DFT results

MnZnTe2 in R3m
functional: DFT-LDA
remark: not the ground state
formation energy per atom: 0.14 eV/atom

Pd2InSn in P4/mmm
functional: GGA-PBEsol
formation energy per atom: -0.48 eV/atom

BaSnNb2O6 in P4/mmm, at 10 GPa
functional: TPSS
density of states within about 0.2 eV of the Fermi energy: 0.293 states/eV per atom

NbMo3S3Se2Te3 in Pm, +2.25% axial strain along [100] at fixed cross-section
functional: DFT-LDA
remark: doubtful
density of states within about 0.4 eV of the Fermi energy: 0.285 states/eV per atom

Ge2N2O in Cmc21, +1.2% axial strain in the [001] direction
functional: GGA-PBE
mean atomic volume: 14.4 A^3/atom
experiment: unstrained Ge2N2O (Cmc21): volume = 13.68 Å³/atom (diffraction)

MgTaNbO6 in P-421m, -1.6% axial strain in the [001] direction
functional: r2SCAN meta-GGA
mean ε_trans: 0.482 %

Ag5PS4I2 in Amm2, +2% biaxial strain in the (001) plane, other dimensions held
functional: HSE06@PBE
calculated direct gap Eg,dir: 2.365 eV

TiWO5 in Amm2, biaxial ε∥ = -1.2%, (001) plane
functional: r2SCAN meta-GGA
unit-cell parameter a: 3.717 Å
unit-cell parameter b: 3.757 Å
c-axis length: 12.83 Å
crystallographic density Dx: 5.776 g cm⁻³
average nearest-neighbor distance: 1.867 Å
shortest O nearest-neighbour distance: 1.801 Å

ThCu2H2 in P6/mmm
functional: r2SCAN+rVV10
formation energy per atom: -0.29 eV/atom

zinc-blende scandium mononitride
functional: GGA-PBE
calculated direct gap Eg,dir: 2.417 eV
experiment: ScN (rock-salt, Fm-3m): smallest direct gap = 2.1 eV

Ga2AlBAs4 in P3m1, -4.5% axial strain in the [1-100] direction
functional: PET-OMAD-S (machine-learned potential)
E(ε) − E(0): 14.09 meV per atom
tension-positive uniaxial stress: -4.885 GPa

Co3Cu in P-6m2
functional: PET-OMat-S (machine-learned potential)
mean atomic volume: 11.1 A^3/atom